- (110) zinc-blende ZnS surface (F-43m, No. 216), 9.5 Å slab: RPBE electron affinity 3.33 eV [expt.: electron affinity = 3.8 eV ((110) face, photoemission ionisation energy minus band gap)]
- orthorhombic hafnia (HfO$_2$) (Pbca, No. 61), (001)-oriented surface, 5.0 Å slab: PBEsol surface energy 1.69 J/m²
- (110) tetragonal silicon disulfide surface (I-42d, No. 122), 17.1 Å slab: PBE+D3(BJ) (remark: doubtful: it includes the strain energy of another functional's geometry) surface energy 0.80 J/m²
- (0001) 4H-elemental silver surface, 11.8 Å slab: CHGNet 0.3.0 (machine-learned potential) surface energy 0.48 J/m² [expt.: Ag (Fm-3m): mean surface energy = 1.14 J/m²]
- GeYSbTe$_4$, neutral point defect $\mathrm{Sb_{Y}}$ in a sheet, calculated in a cell of 28 atoms: LDA (remark: doubtful) work function 4.29 eV
- monoclinic MoAg (P2$_1$/m, No. 11): PBEsol energy of formation 0.38 eV per atom
- tetragonal BaTiO3 (P4mm), neutral Ba vacancy, 30-atom cell, from the pure elements: AM05 (remark: doubtful: it includes the strain energy of another functional's geometry) defect formation energy 9.35 eV
- wurtzite aluminum arsenide (P6$_3$mc, No. 186), point defect $\mathrm{Te_{As}}$, 1 in every 18 substituted: PBEsol computed widest gap near the Fermi level 1.502 eV, computed gap between filled and empty levels 0.000 eV [expt.: undoped AlAs (F-43m): band gap = 2.16 eV]